Calculated properties

| Compound | Space group | Case | experimental value | Theory | Result |
|---|---|---|---|---|---|
| W2MoO9 | Cmmm | +1.12% shear, axes [010] and [100] | - | DFT (PBEsol) | average nearest-neighbor distance ⟨d_NN⟩ 1.900 Å; minimum first-shell coordination distance d_min of W 1.900 Å; first-shell W bond distance (max.) 1.912 Å |
| NbWMo2S8 | P3m1 | +0.75% uniaxial strain along [1-100] | - | PBE+D3(BJ) | mean lateral strain ε_lat -0.138 % |
| GaAl2As3 | I-4m2 | under uniaxial strain of -1% in the [001] direction | - | DFT (PBEsol) | effective mass of electrons 0.10 m_0 |
| Na3PS4 | P-421c | at 1.5 GPa | - | DFT-LDA | lowest q = 0 optical phonon frequency ν_opt (minus sign if imaginary) 14.98 cm^-1; one-third of the trace of the high-frequency dielectric tensor 4.719 |
| BiNbSe4 | P-6m2 | - | - | LDA (VWN) | density of states N(E) averaged over approximately E_F ± 0.2 eV 0.855 states/eV per atom |
| MnNiInSn | F-43m | - | - | AM05 | volume per atom 17.3 Å³ per atom |
| CaMg2 | P63/mmc | - | - | DFT (PBE) | density of states N(E) averaged over approximately E_F ± 0.4 eV 0.681 states/eV per atom |
| RePt3SSe7 | P3m1 | - | - | GFN1-xTB (tight binding) | volume per atom 18.2 Å³ per atom |
| Sr2Ti2Sb2OF2 | I4/mmm | biaxial ε_∥ = +0.5%, (001) plane | - | PET-OMat-S (machine-learned potential) | volume per atom 20.4 Å³ per atom |
| ordered Hf0.75Ti0.25O2 | P2/m | under 6 GPa pressure | - | r2SCANh | calculated E_g (direct) 3.736 eV |
| CeFeIrP2 | I-4m2 | - | - | PET-OMat-S (machine-learned potential) | polycrystalline shear modulus in the Voigt-Reuss-Hill approximation 57.81 GPa; E_VRH 145.1 GPa; elastic stiffness coefficient c11 260.8 GPa; elastic stiffness coefficient c12 109.8 GPa; elastic stiffness coefficient c13 84.33 GPa; elastic stiffness coefficient c33 71.29 GPa |
| ordered Ge0.75Si0.25 | P-3m1 | - | - | r2SCAN+rVV10 | E_f 0.02 eV per atom |
| AlGaP2 | P-4m2 | - | - | DFT (PBE) | lowest q = 0 optical phonon frequency ν_opt (minus sign if imaginary) 122.7 cm^-1 |
| W2SeTe3 | P-3m1 | at 1 GPa | - | r2SCAN+D3(BJ) | calculated band gap E_g 0.58 eV |
| chromium dichloride | Pnn2 | biaxial ε_∥ = -0.8%, (001) plane | - | DFT (PBEsol) | first-shell Cl bond distance (max.) 2.360 Å; ε_zz (z normal to the (001) plane) 0.285 % |
| carborundum | P63mc | biaxial ε_∥ = -0.8%, (0001) plane | unstrained SiC (phase not stated): band gap = 3.2 eV | RPBE | calculated band gap E_g 1.99 eV |
| tetragonal Zr2Fe | - | under uniaxial strain of +1% in the [100] direction | - | PET-OMat-S (machine-learned potential) | lowest q = 0 optical phonon frequency ν_opt (minus sign if imaginary) 83.93 cm^-1 |
| L10 CoPt | - | - | - | DFT (PBE) | lowest q = 0 optical phonon frequency ν_opt (minus sign if imaginary) 150.2 cm^-1 |
| Ge2SbScTe5 | P3m1 | on the lattice of Ge2SbAlTe5 | - | HSEsol | calculated band gap E_g 0.61 eV |
| ordered Mg0.5Zn0.5Te | P-4m2 | fixed CdZnTe2 cell | - | B3LYP | calculated E_g (direct) 2.834 eV |
| YV2CoH6 | Amm2 | fixed ScV2CoH6 cell | - | PBEsol+U | density of states N(E) averaged over approximately E_F ± 0.2 eV 0.494 states/eV per atom |
| ZrTi6PtSi8 | Pm | under 2.5 GPa pressure | - | DFT-LDA | density of states N(E) averaged over approximately E_F ± 0.4 eV 0.522 states/eV per atom |
| ZrSi7C8 | Pm | - | - | HSE06@PBE | calculated E_g (direct) 2.650 eV |
| CoNi3Al4 | Im-3m | +1% biaxial strain in the (001) plane | - | DFT (r2SCAN) | density of states N(E) averaged over approximately E_F ± 0.2 eV 0.353 states/eV per atom; near-E_F spin polarization -14.94 %; largest local spin magnetic moment μ_spin 1.204 Bohr magnetons |
| ZrTi6N7 | R-3m | under 10 GPa pressure | - | DFT-LDA | density of states N(E) averaged over approximately E_F ± 0.4 eV 0.398 states/eV per atom |
| Zr3Ag | Pm-3m | biaxial ε_∥ = -0.5%, (001) plane | unstrained Zr3Ag (P4/mmm): volume = 20.78 Å³/atom (diffraction) | revPBE | volume per atom 21.6 Å³ per atom |
| WMoSe3Te | P3m1 | under uniaxial strain of -2.25% in the [1-100] direction | - | PBE+D3(BJ) | volume per atom 20.5 Å³ per atom |
| Cs2LiInCl6 | R-3m | biaxial ε_∥ = +0.8%, (0001) plane | - | DFT (PBEsol) | effective mass of electrons 0.72 m_0 |
| Cs3RbF4 | Cmmm | - | - | DFT-LDA | effective mass of electrons 0.42 m_0 |
| Ba2TiRuO6 | P4/mmm | - | - | r2SCAN+rVV10 | density of states N(E) averaged over approximately E_F ± 0.2 eV 0.143 states/eV per atom |
| AgZnSi | P-6m2 | - | - | DFT (PBE) | density of states N(E) averaged over approximately E_F ± 0.2 eV 0.228 states/eV per atom |
| ordered Sc0.75Ga0.25N | R-3m | biaxial ε_∥ = -2.4%, (0001) plane | - | DFT (PBEsol) | energy difference ΔE with respect to the unstrained lattice 20.82 meV per atom; average in-plane stress (σ_xx + σ_yy)/2 (tensile > 0) -13.20 GPa |